DFT results

With SevenNet-0 (machine-learned potential), we obtain for InNaSe in P4/mmm an elastic stiffness c44 of 3.11 GPa, a VRH Poisson's ratio of 0.238, a speed of sound (longitudinal, polycrystalline) of 2.288 km s⁻¹, a transverse wave speed c_T in a polycrystalline solid of 1.341 km s⁻¹ and a Θ_D (elastic) of 137.9 K. With PET-OMAD-S (machine-learned potential), we obtain for As2MgSi in P3m1 an elastic stiffness c44 of 21.84 GPa, a VRH Poisson's ratio of 0.351, a speed of sound (longitudinal, polycrystalline) of 4.578 km s⁻¹, a transverse wave speed c_T in a polycrystalline solid of 2.194 km s⁻¹ and a Θ_D (elastic) of 255.0 K. Calculations on Ag2S4SiZn in I-42m with SevenNet-0 (machine-learned potential) yield an elastic stiffness c44 of 14.84 GPa, a VRH Poisson's ratio of 0.372, a speed of sound (longitudinal, polycrystalline) of 4.059 km s⁻¹, a transverse wave speed c_T in a polycrystalline solid of 1.833 km s⁻¹ and a Θ_D (elastic) of 221.8 K. With PET-OMat-S (machine-learned potential), we obtain for N5Sc3Y2 in R-3m an elastic stiffness c44 of 128.4 GPa. Calculations on VZr7 in P-6m2 with PET-OMat-S (machine-learned potential) yield an elastic stiffness c44 of 27.52 GPa, a VRH Poisson's ratio of 0.392, a speed of sound (longitudinal, polycrystalline) of 4.368 km s⁻¹, a transverse wave speed c_T in a polycrystalline solid of 1.838 km s⁻¹ and a Θ_D (elastic) of 219.6 K. With MACE-MPA-0 (machine-learned potential), we obtain for CdMgS4Zn2 in P3m1 an elastic stiffness c44 of 19.27 GPa. Calculations on Ga3InTe4 in P3m1 (cell parameters taken from InGa3Se4) with PBE+D3(BJ) (remark: doubtful) yield an elastic stiffness c44 of 25.15 GPa and a VRH Poisson's ratio of 0.321. Calculations on fluorite-type Al2Cu in Fm-3m with DFT-PBEsol yield an elastic stiffness c44 of 65.60 GPa, a VRH Poisson's ratio of 0.257, a speed of sound (longitudinal, polycrystalline) of 6.604 km s⁻¹, a transverse wave speed c_T in a polycrystalline solid of 3.775 km s⁻¹ and a Θ_D (elastic) of 499.0 K. Measurements on Al2Cu (I4/mcm) find a Poisson's ratio of 0.34 and a Debye temperature of 402 K (single crystal, from elastic constants, pulse-echo-overlap elastic constants at 4.2 K). With PET-OMat-S (machine-learned potential), we obtain for GePbSi14 in P-4m2 an elastic stiffness c44 of 63.25 GPa, a VRH Poisson's ratio of 0.228, a speed of sound (longitudinal, polycrystalline) of 6.732 km s⁻¹, a transverse wave speed c_T in a polycrystalline solid of 3.996 km s⁻¹ and a Θ_D (elastic) of 473.1 K. Calculations on ScLuGa2O6 in P-3m1 with MACE-MPA-0 (machine-learned potential) yield an elastic stiffness c44 of 112.6 GPa, a VRH Poisson's ratio of 0.297, a speed of sound (longitudinal, polycrystalline) of 6.506 km s⁻¹, a transverse wave speed c_T in a polycrystalline solid of 3.497 km s⁻¹ and a Θ_D (elastic) of 511.5 K. Calculations on Co2Ir2Ru in I4/mmm with MACE-MPA-0 (machine-learned potential) yield an elastic stiffness c44 of 191.0 GPa. With PET-OMat-S (machine-learned potential), we obtain for GaNb8Ni2Si in P422 an elastic stiffness c44 of 88.70 GPa, a VRH Poisson's ratio of 0.305, a speed of sound (longitudinal, polycrystalline) of 5.916 km s⁻¹, a transverse wave speed c_T in a polycrystalline solid of 3.134 km s⁻¹ and a Θ_D (elastic) of 410.2 K. Calculations on FH2Sc in P4/mmm with PET-MAD-S 1.6 (machine-learned potential) yield an elastic stiffness c44 of 15.66 GPa, a VRH Poisson's ratio of 0.295, a speed of sound (longitudinal, polycrystalline) of 7.229 km s⁻¹, a transverse wave speed c_T in a polycrystalline solid of 3.899 km s⁻¹ and a Θ_D (elastic) of 522.4 K. With revTPSS, we obtain for rock-salt NZr an elastic stiffness c44 of 115.6 GPa, a VRH Poisson's ratio of 0.253, a speed of sound (longitudinal, polycrystalline) of 8.015 km s⁻¹, a transverse wave speed c_T in a polycrystalline solid of 4.612 km s⁻¹ and a Θ_D (elastic) of 665.4 K. As measured, it has a C44 of 138 GPa (rock salt), a Poisson's ratio of 0.25 and a Debye temperature of 515 K (B1, calorimetric, computed per mole of metal atoms, not per mole of all atoms, low-temperature specific heat). With PET-OMat-S (machine-learned potential), we obtain for tetragonal NbRu an elastic stiffness c44 of 48.41 GPa, a VRH Poisson's ratio of 0.399, a speed of sound (longitudinal, polycrystalline) of 5.386 km s⁻¹, a transverse wave speed c_T in a polycrystalline solid of 2.210 km s⁻¹ and a Θ_D (elastic) of 294.9 K. Calculations on BaHgSe2 in R-3m with SevenNet-l3i5 (machine-learned potential) yield an elastic stiffness c44 of 1.47 GPa. Calculations on CoFeNi3Pd3 in P-4m2 with SevenNet-l3i5 (machine-learned potential) yield an elastic stiffness c44 of 86.23 GPa, a VRH Poisson's ratio of 0.305, a speed of sound (longitudinal, polycrystalline) of 4.559 km s⁻¹, a transverse wave speed c_T in a polycrystalline solid of 2.413 km s⁻¹ and a Θ_D (elastic) of 343.0 K. With DFT-PBEsol, we obtain for Cs in Fm-3m an elastic stiffness c44 of 1.60 GPa. With MACE-MPA-0 (machine-learned potential), we obtain for Al3InO6 in R3 an elastic stiffness c44 of 98.88 GPa, a VRH Poisson's ratio of 0.272, a speed of sound (longitudinal, polycrystalline) of 8.345 km s⁻¹, a transverse wave speed c_T in a polycrystalline solid of 4.672 km s⁻¹ and a Θ_D (elastic) of 725.9 K. Calculations on Ge2SiSn in P-4m2 with optB88-vdW (remark: doubtful: differences from other cells or methods may come from unequal k-meshes, smearings or other settings) yield an elastic stiffness c44 of 45.97 GPa. With MACE-MPA-0 (machine-learned potential), we obtain for CaMg4Zr in P-6m2 an elastic stiffness c44 of 12.57 GPa. Calculations on Co6FeMn in P4/mmm with MEAM (force field) yield an elastic stiffness c44 of 103.1 GPa. Calculations on N2TaZr in P-3m1 with PET-OMat-S (machine-learned potential) yield an elastic stiffness c44 of 147.4 GPa. With PET-OMat-S (machine-learned potential), we obtain for CeFeIrP2 in I-4m2 an elastic stiffness c44 of 64.53 GPa.